tetragonal Ir5Pt (P4/mmm)
functional: DFT-PBEsol
cell volume per atom: 14.2 Å³ per atom

tetragonal Rb3Tl2AgO2S (P-4m2)
functional: DFT-r2SCAN
cell volume per atom: 30.2 Å³ per atom

α-PbO2-type germania
functional: DFT-HSE06
cell volume per atom: 9.1 Å³ per atom
observed: GeO2 (P42/mnm): volume 9.22 Å³/atom (diffraction)

tetragonal In2AlTe4 (I-42m)
functional: DFT-PBEsol
cell volume per atom: 33.9 Å³ per atom

orthorhombic barium hexafluorozirconate (BaZrF6) (Cmme)
functional: DFT-r2SCAN
cell volume per atom: 15.0 Å³ per atom
observed: volume 15.02 Å³/atom (293 K, diffraction)

tetragonal KNaTa2O6 (P4/mmm)
functional: DFT-PBEsol
cell volume per atom: 12.4 Å³ per atom

tetragonal STO
functional: MACE-MPA-0 (machine-learned potential)
cell volume per atom: 12.2 Å³ per atom
observed: volume 11.84 Å³/atom (diffraction)

orthorhombic Pt5Ni (Cmmm)
functional: MEAM (force field)
cell volume per atom: 14.4 Å³ per atom